First-principles data

formula  symmetry  system  theory  atomic volume [Å³/atom]  experimental value
CsZnAs3O6  R3  -  MACE-MPA-0 (machine-learned potential)  21  -
cubic SrTiO3  Pm-3m  +2.4% uniaxial strain along [111]  rigid-ion Morse (force field)  12  unstrained SrTiO3 (Pm-3m): volume 11.85 Å³/atom (diffraction)
PbSiP2  R3m  -  PBE+D3(BJ)  25  -
LuPtNiSi2  I4mm  -  PBEsol  15  -
SnSi9  I-4m2  -  GFN1-xTB (tight binding)  23  -
WTiNb2O8  Pm  +0.5% axial strain in the [001] direction  PBEsol  11  -
InB3N4  Pm  -  rev-vdW-DF2  9  -
indium monotelluride  Fm-3m  -  MACE-MPA-0 (machine-learned potential)  31  volume 29.22 Å³/atom (diffraction)